Sn3Ti2 (Fdd2) | r²SCAN | formation energy -0.12 eV/atom
half-Heusler MnPtSn (F-43m) | MACE-MPA-0 (machine-learned potential) | bulk modulus 103 GPa
AgHgSI (Pmma), +2.4% biaxial strain in the (001) plane, other dimensions held | r²SCAN (remark: doubtful) | hole mass (harmonic mean over directions) 1.545 m_e
SnCs2H5F (I4mm) | SCAN | calculated band gap 2.56 eV
MgIn2ZnSn2 (Ibam) | PET-OMat-S (machine-learned potential) | bulk modulus 39 GPa
Cd2CaS3 (C2/m), on the lattice of CaMg2S3 | GGA-PBEsol | calculated smallest direct gap 1.784 eV
CB4Cl6O (R3m), +3% shear strain between [0001] and [11-20] | HSE06+D3 (remark: doubtful: the result may have an error that comes from the set-up or the analysis) | electron effective mass 2.64 m_e
C5H8Cl8V2O5 (P21/c) | r2SCAN+D3(BJ)-ATM | calculated band gap 1.24 eV
PtBaO3 (P63/mmc) | PBEsol+U (remark: doubtful) | hole mass (harmonic mean over directions) 1.893 m_e
GaPrO3 (Pm-3m) | r²SCAN | density of states within about 0.2 eV of the Fermi level 1.465 states/eV per atom | spin polarisation near the Fermi level 100 % | largest spin moment on one atom 1.852 μB
NaAg2AlCl6 (R3) | DFT-LDA | calculated band gap 2.70 eV
TaLaSr2O6 (C2/m) | HSE | volume 15.1 Å³/atom
InAl7P8 (P-3m1) | GGA-PBEsol | density of states within about 0.4 eV of the Fermi level 0.212 states/eV per atom
RhTeCl (C2/m) | HSE06+D3 | lattice constant a 13.11 Å | lattice constant b 3.652 Å | lattice constant c 6.635 Å | density 6.305 g/cm³ | mean distance to the nearest neighbour 2.519 Å | β of the conventional cell 118.1 ° [experiment: b = 3.64 Å (X-ray diffraction, on the paper's own axes)]
Tl2WBr6 (Fm-3m) | r²SCAN | density of states within about 0.2 eV of the Fermi level 1.125 states/eV per atom
Na2SiMoN4 (I-4), on the lattice of Na2GeMoN4 | HSE | elastic Debye temperature 530.8 K
Sn3HgTeSe3 (Amm2) | WC (remark: doubtful: it includes the strain energy of another functional's geometry) | formation energy -0.32 eV/atom
SnZnMn6 (P-6m2) | AM05 (remark: not the ground state; doubtful: it includes the strain energy of another functional's geometry) | formation energy 0.18 eV/atom
Pd7Mo (I4/mmm), -0.75% biaxial strain in the (100) plane | r²SCAN | lattice constant c 15.40 Å | density 11.79 g/cm³ | mean distance to the nearest neighbour 2.708 Å | shortest distance from Pd to its first shell of neighbours 2.687 Å | longest distance from Pd to its first shell of neighbours 2.821 Å | strain normal to the (100) plane 0.898 %
CsBrF6 (R-3m) | PET-MAD-S 1.6 (machine-learned potential) | formation energy -1.63 eV/atom
CuCN (P6mm), on the lattice of AuCN | DFT-LDA | hole mass (harmonic mean over directions) 2.936 m_e
CO2 (P42/mnm) | DFT-LDA (remark: without LO-TO splitting) | highest zone-center phonon 2389 cm-1 [experiment: CO2 (alpha-CO2 (cubic), Pa-3): highest zone-centre phonon 2344 cm⁻¹ (film, 65 K, infrared transmission spectroscopy)]
C6Al2Cl10N2S4 (P-1) | PET-MAD-S 1.6+D3(BJ) (machine-learned potential) | volume 21.8 Å³/atom [experiment: volume 22.63 Å³/atom (293 K, diffraction)]
CrPt5P (P4/mmm), spins alternating (110) planes | DFT-LDA (remark: doubtful: it includes the strain energy of another functional's geometry) | energy relative to the ferromagnetic start 76.30 meV per Cr atom
PtCu3 (P4/nmm), +2.4% biaxial strain in the (001) plane | PET-MAD-S 1.6 (machine-learned potential) | volume 12.6 Å³/atom
AlMo3Nb3Ta (R3) | r²SCAN | volume 16.8 Å³/atom
InB3N4 (Amm2), -0.75% biaxial strain in the (010) plane | GFN1-xTB (tight binding) (remark: doubtful: it relaxed to a cell whose proportions differ from the given one's by over 8%) | volume 11.8 Å³/atom
MoTiSe2Te2 (P3m1), +0.8% biaxial strain in the (0001) plane | r²SCAN (remark: doubtful: the average over energy may be far from the value at the Fermi level itself, and can even change the other way) | density of states within about 0.2 eV of the Fermi level 0.253 states/eV per atom
Mg3La4Ge (P4/mmm) | PET-OMAD-S (machine-learned potential) (remark: without LO-TO splitting) | highest zone-center phonon 189 cm-1
Ir8Fe (I4/mmm), +2% biaxial strain in the (001) plane | r²SCAN | spin polarisation near the Fermi level 16.50 % | largest spin moment on one atom 3.165 μB | mean in-plane stress, positive in tension 10.64 GPa
Ga3B2As4Sb (Cm) | PET-MAD-S 1.6 (machine-learned potential) | shear modulus (Hill average) 59.13 GPa | Young's modulus (Hill average) 142.1 GPa | Poisson's ratio (Hill average) 0.202 | Vickers hardness (empirical estimate) 8.928 GPa | longitudinal speed of sound in a polycrystal 5.370 km/s | transverse speed of sound in a polycrystal 3.282 km/s
IrMn2O4 (P2/m) | v2-sregTM | magnetic moment 1.29 μB/atom